Computed values

When SrZnO₂ [Cmcm] is calculated with rev-vdW-DF2, the calculated smallest direct gap is 2.106 eV. Experiment gives SrZnO2 (Pnma) a band gap of 3.95 eV (nanostructure, optical absorption edge).

We ran HSE06 hybrid DFT on CaBi2ZrO6 [R3] (at 1.5 GPa) and found that its calculated smallest direct gap is 4.399 eV.

We ran HSE06+D3 on LuScTe2BrCl [Pmm2] (-3% biaxial strain in the (001) plane) and found that its calculated smallest direct gap is 1.321 eV, its energy relative to the unstrained cell is 18.24 meV/atom and its mean in-plane stress, positive in tension is -3.238 GPa.

We ran HSEsol+SOC on LaScN₂ [Cmmm] and found that its calculated smallest direct gap is 0.170 eV.

When AlCl3 [R-3] (at 3 GPa) is calculated with HSE06+D3(BJ), the calculated smallest direct gap is 6.973 eV.

We ran HISS on K₄SiGeP₄ [I222] (+2% strain along [001], no Poisson relaxation) and found that its calculated smallest direct gap is 2.527 eV.

We ran WC on LaTe2 [C2/m] (+0.75% uniaxial strain along [100]) and found that its calculated smallest direct gap is 0.962 eV.

When MgPb₂I₆ [C2/m] (+3% strain along [010], no Poisson relaxation) is calculated with optB88-vdW, the calculated smallest direct gap is 2.643 eV.

We ran HSE06 hybrid DFT on KSrRhF₆ [P312] (+1.5% biaxial strain in (11-20), no Poisson relaxation) and found that its calculated smallest direct gap is 4.497 eV.

When PbCd₂S₃ [Imm2] is calculated with DD-RSH-CAM, the calculated smallest direct gap is 2.983 eV.

We ran TPSSh on rocksalt CaO [Fm-3m] and found that its calculated smallest direct gap is 5.097 eV. In the lab, it shows a smallest direct gap of 7.08 eV (assigned to Γ though others put the least direct gap at X, at an unstated temperature).

We ran HSE06 hybrid DFT on ordered Si₀.₅Ge₀.₁₂₅Sn₀.₃₇₅ [Pmm2] (-0.8% equibiaxial strain in (010)) and found that its calculated smallest direct gap is 0.474 eV, its energy relative to the unstrained cell is 1.608 meV/atom and its mean in-plane stress, positive in tension is -1.287 GPa.

When InGa₇Se₆S₂ [P3m1] (ε_[11-20] = +1%, uniaxial) is calculated with r2SCAN+D3(BJ)-ATM, the calculated smallest direct gap is 1.304 eV.

We ran HISS+SOC on BaB₂SnO₆ [R-3] (-1% equibiaxial strain in (0001)) and found that its calculated smallest direct gap is 7.139 eV.

When InAl₃AsSb₃ [R3m] is calculated with PBEsol+SOC (remark: doubtful: the gap is so narrow that the bands may be crossed or inverted), the calculated smallest direct gap is 0.132 eV.

When ZrGeO₄ [I4₁/amd] (-1% equibiaxial strain in (001)) is calculated with r2SCAN+rVV10, the calculated smallest direct gap is 5.117 eV.